With optB88-vdW, we obtain for Pt2CuAl5 (Pm) (remark: doubtful: it includes the strain energy of another functional's geometry) a ΔHf of -0.52 eV/atom.

With MS-B86bl, we obtain for Rh4W (I4/mmm) a ΔHf of -0.08 eV/atom.

With rev-vdW-DF2, we obtain for TiAg3NaS4 (P-43m) a ΔHf of -0.77 eV/atom.

Calculations on fluorite-type yttrium dihydride with r2SCAN meta-GGA yield a ΔHf of -0.81 eV/atom. When YH2 (Fm-3m) is measured, the formation enthalpy is -219.6 kJ/mol (quoted from Khatamian and Manchester's Y-H assessment).

Calculations on InScO3 (R-3) with SCAN (remark: doubtful: it includes the strain energy of another functional's geometry) yield a ΔHf of -2.87 eV/atom.

With MACE-MPA-0 (machine-learned potential), we obtain for Cd3In3P3SeS2 (Cm) a ΔHf of -0.42 eV/atom.

Calculations on TlAg2 (Cm) with r²SCAN+D4 yield a ΔHf of 0.13 eV/atom.

Calculations on HgNaCsS2 (I-4m2) with TPSS yield a ΔHf of -0.82 eV/atom.

With r²SCAN+rVV10, we obtain for Hf6N2O (P-31m) a ΔHf of -1.57 eV/atom.

Calculations on Al4Ag3CuMg4 (P2/m) with SevenNet-0 (machine-learned potential) yield a ΔHf of -0.17 eV/atom.

With WC, we obtain for V4WSc (F-43m) a ΔHf of 0.11 eV/atom.

With r²SCAN+D3(BJ), we obtain for Ga3AlPBi3 (Pmm2) (remark: doubtful: it includes the strain energy of another functional's geometry) a ΔHf of -0.09 eV/atom.

Calculations on InRhPtMg (F-43m) with DFT-LDA yield a ΔHf of -0.62 eV/atom.

With r²SCAN+D3(BJ)-ATM, we obtain for GaAl3SiO8 (Cm) (remark: doubtful: it includes the strain energy of another functional's geometry) a ΔHf of -2.97 eV/atom.

With MACE-MPA-0 (machine-learned potential), we obtain for Zn3Au2IrZr3 (P-62m) a ΔHf of -0.50 eV/atom.

With r2SCAN meta-GGA, we obtain for HfTaSi2 (P4/mmm) a ΔHf of -0.23 eV/atom.

With PET-MAD-S 1.6 (machine-learned potential), we obtain for Zn3Mg2S3Se2 (R3m) a ΔHf of -1.16 eV/atom.

With MS1, we obtain for Ta3TiRh4 (I4/mmm) a ΔHf of -0.58 eV/atom.

With r2SCAN meta-GGA, we obtain for KGaGeSe2S2 (C2) a ΔHf of -0.82 eV/atom.

With optB86b-vdW, we obtain for Ir2VW (P4/mmm) a ΔHf of -0.39 eV/atom.

Calculations on TiTa4VC6 (P-3m1) with HSE06 hybrid DFT yield a ΔHf of -0.76 eV/atom.

With rMS-RPBEl, we obtain for Al4CO4 (Cmc21) a ΔHf of -2.22 eV/atom. In experiments on it, the formation enthalpy is -2303 kJ/mol (powder, 298.15 K, vapour pressure measurements).

Calculations on Pd3Ti3GeSi2 (P-62m) with PET-OMat-S (machine-learned potential) yield a ΔHf of -0.75 eV/atom.

Calculations on AlGaB2N4 (R3m) with DFT (PBEsol) yield a ΔHf of -0.85 eV/atom.